First-principles data

- pyrite-type magnesium fluoride, (0 0 1)-oriented surface, d_slab = 9.9 Å: HSE06@PBE calculated smallest direct gap 7.927 eV [experimental value: bulk MgF2 (P42/mnm): optical gap = 11.8 eV (single crystal)]
- Ti₃VO₈ in Cm, #8: GGA-PBEsol formation energy -2.93 eV atom⁻¹
- Ga2AlP2As in P3m1: r2SCAN0 calculated width of the largest electronic gap close to EF 2.872 eV, calculated highest occupied to lowest unoccupied eigenvalue gap 2.872 eV
- HfTa₂C₃ in Immm, #71, (0 0 1)-oriented surface, d_slab = 9.6 Å: r2SCAN+rVV10 calculated band gap 0.00 eV
- CrB (chromium monoboride) in Cmcm, #63, (0 0 1)-oriented surface, d_slab = 5.8 Å: rev-vdW-DF2 average DOS within approximately ±0.2 eV of the Fermi level 0.783 states/eV per atom, spin polarisation near the Fermi level 25.36 %, maximum spin magnetic moment on a single atom 1.167 Bohr magnetons
- Hf3Zr3Al2N2 in Amm2, neutral Hf-on-Zr antisite (14-fold site), 30-atom cell, from the pure elements: GGA-PBE (remark: doubtful: it includes the strain energy of another functional's geometry) ΔEf 0.06 eV
- AlB2-type vanadium diboride: GGA-PBEsol mean atomic volume 7.7 A^3/atom [experimental value: volume = 7.93 Å³/atom (295 K, diffraction)]
- Al₂SiO₅ in Cmcm, #63, (0 0 1)-oriented surface, d_slab = 9.1 Å: GGA-PBE calculated smallest direct gap 5.208 eV [experimental value: bulk Al2SiO5 (Pnma): band gap = 9.1 eV (single crystal, XPS valence edge plus core-level electron energy loss onset)]
- ordered GaP₀.₄As₀.₄Sb₀.₂ in Cm, #8, neutral Ga vacancy (next to 4 P), 30-atom host supercell: vdW-DF-C09 (remark: doubtful: the moment doesn't fit the electron count, so bands are partly filled on this k-mesh) total magnetization of the cell 1.192 Bohr magnetons, maximum spin magnetic moment on a single atom 0.219 Bohr magnetons
- GaBi (gallium bismuthide) in P4/nmm, #129, (0 0 1)-oriented surface, d_slab = 18.8 Å: GGA-PBE (remark: doubtful: it includes the strain energy of another functional's geometry) E_surf 0.11 J m⁻²
- ordered FeS₀.₅Te₀.₃₇₅Se₀.₁₂₅, 2D sheet: GGA-PBEsol (remark: doubtful: the cell and its end members may not have kept one structure) E_mix (reference: Fe₂SSe and Fe₂STe sheets of the same type) -0.052 meV/atom
- LaYTaNbO₈ in C2, #5: GGA-PBE formation energy -3.21 eV atom⁻¹
- ordered AlP₀.₅As₀.₅ in P4̄m2, #115, Al-site Ti (next to 4 P), site fraction 1/16: r2SCAN meta-GGA total magnetization of the cell 1 Bohr magnetons, maximum spin magnetic moment on a single atom 0.749 Bohr magnetons
- SnSi3Ge4 in I212121, neutral Si vacancy (site 1 of 3), 32-atom cell, from the pure elements: DFT-LDA (remark: doubtful: it includes the strain energy of another functional's geometry) ΔEf 2.76 eV
- InS (indium monosulfide) in P6₃/mmc, #194, 2D sheet, 2 ML: HSE06@PBE ionization potential (IP) 6.59 eV
- Zr2CN in R-3m: GGA-PBEsol mean atomic volume 12.3 A^3/atom